We ran GFN1-xTB (tight binding) on A15 tungsten (+1% uniaxial deformation along [110]) and found that its average volume per atom is 17.7 Å³ per atom. When unstrained W (Pm-3n) is measured, the volume is 16.42 Å³/atom (diffraction). We ran WC on TiAgIn [F-43m] and found that its average volume per atom is 20.6 Å³ per atom. We ran r²SCAN on BrCl3PdTl2 [No. 38] (-0.8% uniaxial deformation along [001]) and found that its average volume per atom is 31.7 Å³ per atom. When CaPtCu2 [R3m] is calculated with PBEsol, the average DOS within approximately ±0.2 eV of the Fermi level is 0.371 states/eV per atom, the average Fermi velocity is 6.417 10⁵ m/s, the isotropic shear modulus μ (Hill approximation) is 31.10 GPa, the isotropic Young's modulus in the Voigt–Reuss–Hill (VRH) scheme is 80.86 GPa, the elastic stiffness c11 is 171.6 GPa and the elastic stiffness c12 is 63.30 GPa. We ran HSE06 on In2SbSe [P4/mmm] and found that its average volume per atom is 26.4 Å³ per atom. When Ga2Se2Te [No. 109] (under biaxial strain of -4.5% in the (110) plane, other dimensions fixed) is calculated with PET-MAD-S 1.6 (machine-learned potential) (remark: without LO-TO splitting), the maximum zone-center phonon frequency (no LO-TO splitting) is 300 cm-1. We ran HSE06 on LaOsSi3 [No. 107] and found that its average volume per atom is 18.1 Å³ per atom. When MnRu2Ta [No. 123] is calculated with r²SCAN, the formation energy is -0.40 eV per atom. We ran MACE-MPA-0 (machine-learned potential) on Hg7Se4Te3 [No. 160] and found that its average volume per atom is 26.7 Å³ per atom. When Co2Ir3Ti3 [No. 189] is calculated with r²SCAN+rVV10, the formation energy is -0.53 eV per atom. We ran PBEsol on CdCsNaS4Sn [No. 82] and found that its lowest zone-center optical phonon frequency (negative if imaginary) is 50.38 cm-1, its mean clamped-ion dielectric constant is 4.899 and its zero-frequency electronic refractive index (directional average) is 2.213. When B2NP [I-42d] (+1% uniaxial strain along [100]) is calculated with r²SCAN-L, the average volume per atom is 8.7 Å³ per atom. We ran r²SCAN+D4 on RbAgGaF5 [Pmmm] (on the lattice of RbKGaF5) and found that its calculated band gap is 3.64 eV. We ran LDA on AuPdScSn [No. 216] (cell parameters taken from ScPdCuSn) and found that its calculated band gap is 0.00 eV. We ran PBEsol on AlAuTa2 [No. 123] and found that its average volume per atom is 16.5 Å³ per atom. When Cl5Fr2OW [No. 107] (at 8 gigapascals) is calculated with TASK, the average DOS within approximately ±0.2 eV of the Fermi level is 0.367 states/eV per atom. When Cs3CuRb2Sb2 [No. 166] (applied [0001]–[11-20] shear of +3%) is calculated with HSE06, the calculated direct band gap is 1.882 eV. We ran rVV10 on ordered NbSe0.5S1.5 [No. 164] and found that its elastic stiffness c33 is 52.27 GPa, its elastic stiffness c44 is 14.34 GPa, its Γ-point frequency of the computational cell's topmost phonon branch is 361.6 cm-1, its formation energy referenced to the P-3m1 phases of NbSe2 and NbS2 is -0.753 meV atom⁻¹ and its Poisson's ratio νH in the Hill approximation is 0.235. We ran r²SCAN on KPSr [No. 216] and found that its formation energy is -0.83 eV per atom. We ran HSE06+D3(BJ) on W3S5Te [Cm] and found that its formation energy is -0.85 eV per atom. When strontium zinc oxide (SrZnO2) [No. 123] is calculated with PBEsol, the elastic stiffness c33 is 162.2 GPa, the elastic stiffness c44 is 40.47 GPa, the Poisson's ratio νH in the Hill approximation is 0.273, the polycrystalline longitudinal elastic wave velocity vl is 5.771 km/s, the aggregate shear-wave velocity VS is 3.223 km/s and the ΘD (elastic) is 447.0 K. When Ba4CuFeO6 [No. 12] is calculated with r²SCAN, the maximum local spin moment is 2.574 μB. We ran HSE06 on CrNY2 [No. 12] and found that its magnetic moment per atom is 0.81 μ_B/atom. When BeCu2SnTe4 [No. 82] (-1.6% uniaxial deformation along [100]) is calculated with HSE06, the average volume per atom is 27.0 Å³ per atom. We ran PBEsol on H6Na2Pd [No. 225] (+1% uniaxial deformation along [001]) and found that its lowest zone-center optical phonon frequency (negative if imaginary) is 139.6 cm-1, its mean clamped-ion dielectric constant is 3.625, its zero-frequency electronic refractive index (directional average) is 1.904 and its Δn (ne − no) is -0.001. We ran RPA@r²SCAN on VRu [Cmmm] (remark: doubtful: it includes the strain energy of another functional's geometry) and found that its formation energy is -0.28 eV per atom. We ran PBEsol on NbPt3 [I4/mmm] and found that its ΘD (elastic) is 346.1 K. When AsCs2Li4Sb [No. 25] is calculated with r²SCAN, the CBM effective mass is 0.27 m_e. When BeS2Zn [No. 115] (-1.5% uniaxial deformation along [001]) is calculated with PBEsol (remark: without LO-TO splitting), the maximum zone-center phonon frequency (no LO-TO splitting) is 567 cm-1. We ran rSCAN on CdI2-type palladium ditelluride and found that its average DOS within approximately ±0.2 eV of the Fermi level is 0.461 states/eV per atom and its average Fermi velocity is 6.499 10⁵ m/s. When MgPd5 [No. 65] (biaxial ε∥ = +1.2%, (001) plane) is calculated with PBEsol, the lowest zone-center optical phonon frequency (negative if imaginary) is 120.5 cm-1. We ran r²SCAN on gittinsite (CaO7Si2Zr) (remark: without LO-TO splitting) and found that its maximum zone-center phonon frequency (no LO-TO splitting) is 1039 cm-1.